Calculated properties

Mo3ReS4Te4 (Pm), +1.6% equibiaxial strain in (001) by r2SCAN+D3(BJ) -> calculated band gap 0.00 eV
trigonal Hf<sub>3</sub>S<sub>4</sub>Se<sub>2</sub> (P-3m1, trigonal), +1% (0001) biaxial strain by DFT-LDA (remark: doubtful: the gap is so narrow that the bands may be crossed or inverted) -> calculated band gap 0.05 eV
trigonal Zr<sub>2</sub>HfO<sub>6</sub> (P-3m1, trigonal) by HSE -> calculated band gap 5.02 eV
orthorhombic TiTaAl<sub>4</sub> (F222, orthorhombic) by GGA-PBEsol -> calculated band gap 0.00 eV
trigonal Cd<sub>2</sub>HgS<sub>2</sub>Se (P3m1, trigonal) by optB86b-vdW -> calculated band gap 0.00 eV
rhombohedral TaNb<sub>2</sub>N<sub>3</sub> (R32, rhombohedral), -1% (0001) biaxial strain by PBE0 (remark: doubtful: the k-points may have missed a band edge, or a crossing of bands) -> calculated band gap 0.65 eV
orthorhombic Cs<sub>2</sub>PbCdBr<sub>6</sub> (Pmm2, orthorhombic), [010] axis strained uniaxially by +2.4% by HSE -> calculated band gap 1.22 eV
cubic Co<sub>2</sub>NiSn (F-43m, cubic) by r²SCAN -> calculated band gap 0.00 eV
rutile (TiO<sub>2</sub>) by AM05 -> calculated band gap 1.81 eV [observed: band gap 3.0 eV (rutile, bulk)]
calcite-type ScBO<sub>3</sub>, constrained to the InBO<sub>3</sub> lattice by r2SCAN+rVV10 -> calculated band gap 4.61 eV
orthorhombic SrSnO3 (Pnma) by WC -> calculated band gap 1.62 eV [observed: band gap 4.16 eV]
trigonal Ge<sub>2</sub>SbScTe<sub>5</sub> (P3m1, trigonal), +1.2% (0001) biaxial strain by DFT-LDA -> calculated band gap 0.38 eV
HfSiTe, free-standing 2D crystal, isotropic in-plane strain of +2% by GGA-PBEsol -> calculated band gap 0.00 eV
Al6P5As (P-4m2), on the lattice of Ga6P5As by HSE06@PBE -> calculated band gap 2.09 eV
monoclinic CdSn<sub>5</sub>O<sub>6</sub> (Cm, monoclinic), under 10 GPa pressure by r2SCAN+D3(BJ) -> calculated band gap 0.00 eV
trigonal Zn<sub>2</sub>SSe (P3m1, trigonal), [0001] axis strained uniaxially by -1.5% by DFT-LDA -> calculated band gap 1.42 eV
trigonal Ga<sub>2</sub>AlAs<sub>3</sub> (P3m1, trigonal), constrained to the Ga<sub>2</sub>AlP<sub>3</sub> lattice by r²SCAN -> calculated band gap 1.55 eV
WMo<sub>3</sub>O<sub>12</sub>, free-standing 2D crystal, isotropic in-plane strain of -1% by HSE06@PBE -> calculated band gap 2.96 eV
hexagonal AlS (P6<sub>3</sub>mc, hexagonal) by DFT-LDA -> calculated band gap 1.30 eV
tetragonal CuVOTe (P4/nmm, tetragonal), +1% (001) biaxial strain by GGA-PBE -> calculated band gap 0.00 eV
cubic Cu<sub>3</sub>TaTe<sub>4</sub> (P-43m, cubic) by PBE0 -> calculated band gap 2.54 eV
rhombohedral ZrW<sub>3</sub>TiC<sub>5</sub> (R3m, rhombohedral), +2.4% (0001) biaxial strain by r²SCAN -> calculated band gap 0.00 eV
KLaSn2O6 (Amm2), +1% biaxial strain in the (010) plane by HSE06@PBE -> calculated band gap 2.55 eV
hexagonal InGaO<sub>3</sub> (P6<sub>3</sub>/mmc, hexagonal), -2% (0001) biaxial strain by HSE06@PBE -> calculated band gap 3.34 eV [observed: unstrained InGaO3 (β-Ga2O3 type, C2/m): band gap 3.3 eV (approximate)]
Ga6AlAs7 (R3m), -1.5% uniaxial strain along [1-100] by DFT-LDA -> calculated band gap 0.49 eV
monoclinic Mo<sub>4</sub>SSe<sub>7</sub> (Pm, monoclinic) by PBE+D3(BJ) -> calculated band gap 0.71 eV
cubic ZrTaCl<sub>6</sub> (Fm-3m, cubic) by LDA (VWN) -> calculated band gap 0.00 eV
Hg2SSe (P3m1), +1.5% uniaxial strain along [0001] by DFT-LDA -> calculated band gap 0.00 eV
tetragonal Ba<sub>2</sub>AlTaO<sub>6</sub> (P4/mmm, tetragonal) by GGA-PBEsol -> calculated band gap 0.84 eV
hexagonal LaCl<sub>3</sub> by r2SCAN+D3(BJ) -> calculated band gap 4.44 eV [observed: optical gap 6.53 eV (10 K, luminescence excitation spectrum)]
hexagonal W<sub>3</sub>Co<sub>3</sub>Ge<sub>2</sub>Si (P-6, hexagonal) by SCAN -> calculated band gap 0.00 eV
rock-salt LaN (Fm-3m) by HSEsol -> calculated band gap 0.73 eV